Computed values

YbMn2SbBi [P3m1], +1.6% uniaxial strain along [0001], other dimensions held by PBEsol (remark: 4f moments left out) -> maximum site-projected spin moment 3.748 μ_B, energy relative to the unstrained structure 1.259 meV per atom, uniaxial stress σ (positive in tension) 1.142 GPa [experiment: unstrained YbMn2SbBi (alloy, P-3m1): ordered moment = 3.5 μB (for Mn, 2 K, neutron diffraction)]
perovskite rubidium manganese fluoride [Pm-3m, no. 221], -4.5% biaxial strain parallel to (001), zero out-of-plane strain by PBE+U -> maximum site-projected spin moment 4.569 μ_B
hexagonal Cs6NiCdO2 [P-6m2, no. 187] by PBE -> maximum site-projected spin moment 0.765 μ_B
rhombohedral NaCr3Al4O12 [R-3, no. 148] by r2SCAN -> maximum site-projected spin moment 2.570 μ_B
orthorhombic TaV3O8 [Cmmm, no. 65], +0.8% (100) biaxial strain by PBEsol -> maximum site-projected spin moment 1.349 μ_B, energy relative to the unstrained structure 2.268 meV per atom, direction-averaged in-plane stress σip (positive for tension) 4.635 GPa
CuRh2O4 [Fd-3m], +0.75% uniaxial strain along [110] by PBEsol -> maximum site-projected spin moment 0.226 μ_B, energy relative to the unstrained structure 0.152 meV per atom [experiment: unstrained CuRh2O4 (tetragonally distorted spinel, I41/amd): ordered moment = 0.56 μB (powder, for Cu, 4 K, neutron scattering)]
Gd3MnPb3Bi2 [P63/mcm] by PBE+U -> maximum site-projected spin moment 6.940 μ_B
Mn2BiCl [P4mm] by vdW-DF-cx -> maximum site-projected spin moment 3.601 μ_B
tetragonal PbMn2GeO6 [P4mm, no. 99] by PBE -> maximum site-projected spin moment 2.809 μ_B
monoclinic SrMnV2O7 [P21, no. 4] by r2SCAN -> maximum site-projected spin moment 3.660 μ_B
orthorhombic vanadium monoselenide [Cmcm, no. 63], +2% (001) biaxial strain by PBEsol -> maximum site-projected spin moment 1.983 μ_B, energy relative to the unstrained structure 3.461 meV per atom, direction-averaged in-plane stress σip (positive for tension) 1.632 GPa
cubic rubidium hexafluoromanganate(IV) [Fm-3m, no. 225], +1.6% biaxial strain parallel to (111), zero out-of-plane strain by AM05 -> maximum site-projected spin moment 2.631 μ_B, energy relative to the unstrained structure 0.909 meV per atom, direction-averaged in-plane stress σip (positive for tension) 0.542 GPa
cubic TmAu [Pm-3m, no. 221], at the lattice parameters of TmHg by r2SCAN -> maximum site-projected spin moment 1.457 μ_B
trigonal Na2Mn2Ag3O6 [P-31m, no. 162] by r2SCAN -> maximum site-projected spin moment 3.570 μ_B
cubic MgLa4Mn [F-43m, no. 216] by PBE -> maximum site-projected spin moment 2.510 μ_B
tetragonal Sr4Ti2MnO10 [I4/mmm, no. 139] by r2SCAN -> maximum site-projected spin moment 2.820 μ_B
tetragonal Ba2VNbO6 [P4/mmm, no. 123], uniaxially strained by +1.5% along [001] by PBE (remark: doubtful) -> maximum site-projected spin moment 1.378 μ_B
orthorhombic Ba2Cr2O5 [Pbam, no. 55] by r2SCAN -> maximum site-projected spin moment 2.770 μ_B
MnNBr [P-6m2], at 4 GPa by rVV10 (remark: not the ground state) -> maximum site-projected spin moment 4.269 μ_B
VCr2AlO6 [R3], -1% biaxial strain in the (0001) plane by PBE (remark: not the ground state) -> maximum site-projected spin moment 2.420 μ_B, energy relative to the unstrained structure 2.392 meV per atom, direction-averaged in-plane stress σip (positive for tension) -3.954 GPa
CoC2N2S2, free-standing 2D crystal, ΔL/L0 = +6% along the in-plane direction orthogonal to a shortest lattice vector, other dimensions clamped by PBE -> maximum site-projected spin moment 0.822 μ_B, energy relative to the unstrained structure 30.46 meV per atom, σ2D (uniaxial, tensile positive) 5.995 N/m
BaMoP2O8 [C2/m] by LDA -> maximum site-projected spin moment 1.551 μ_B [experiment: ordered moment = 1.42 μB (monoclinic yavapaiite-type, for Mo, 1.5 K, neutron powder diffraction)]
orthorhombic Zr3V2Si3 [Cmcm, no. 63] by PBE -> maximum site-projected spin moment 0.000 μ_B
rhombohedral Ni2SbVO6 [R3, no. 146] by PBE+U -> maximum site-projected spin moment 1.880 μ_B